First-principles data

tetragonal lead ferrotantalate (Pb2FeTaO6) (space group P4/mmm, No. 123), (110)-plane biaxial strain: -2.4%
functional: DFT (r2SCAN)
remark: not the ground state
near-Fermi-level density of states (DOS, window half-width ≈ 0.2 eV): 0.093 states/eV per atom
DOS spin polarization near EF: -54.14 %
largest local magnetic moment (spin contribution): 4.069 μ_B
energy relative to the unstrained structure: 15.62 meV per atom
average in-plane normal stress (+ tensile, − compressive): -8.113 GPa
experiment: unstrained Pb2FeTaO6 (alloy, R3m): ordered moment 3.08 μB (for Fe, 10 K, neutron powder diffraction)

TaCo2B (space group P21/c)
functional: DFT-PBEsol
θD from the mean sound velocity: 509.5 K

trigonal Co1 Fe2 (space group P-3m1, No. 164), (0001)-plane biaxial strain: -2.4%
functional: PBEsol+SOC
magnetic moment per atom: 2.2 μB/atom

cubic Si1 V1 (space group P213, No. 198)
functional: MS2
cell volume per atom: 13 Å³ per atom

tetragonal Ni1 Si5 Ta1 Ti1 (space group P4/mmm, No. 123)
functional: DFT-PBEsol
frequency of the lowest Γ-point optical mode (negative values denote imaginary frequencies): -147.9 cm-1

orthorhombic ordered RbCuS0.5Te0.5 (space group Amm2, No. 38), uniaxial strain ∥ [010]: +1.5%
functional: DD-RSH-CAM
theoretical direct gap Eg,dir: 3.537 eV

FeSeO (space group P21/c), +1.2% biaxial strain in the (100) plane
functional: hybrid DFT (HSE06)
remark: doubtful: the k-points may have missed a band edge, or a crossing of bands
theoretical band gap: 3.0 eV

CsNa2Bi (space group Fm-3m)
functional: OFR2
theoretical direct gap Eg,dir: 0.444 eV

In2AlN2As (space group Cm)
functional: DFT-PBEsol
theoretical band gap: 0.0 eV

orthorhombic Au1 Si2 Sr1 (space group Cmcm, No. 63)
functional: DFT (r2SCAN)
cell volume per atom: 21 Å³ per atom

tetragonal Ge1 Nb7 (space group I4/mmm, No. 139), uniaxial strain ∥ [110]: -1.5%
functional: SOGGA
near-Fermi-level density of states (DOS, window half-width ≈ 0.2 eV): 1.152 states/eV per atom

monoclinic Br4 K2 Pb1 (space group C2/m, No. 12)
functional: rev-vdW-DF2
remark: doubtful: it includes the strain energy of another functional's geometry
heat of formation: -1.6 eV/atom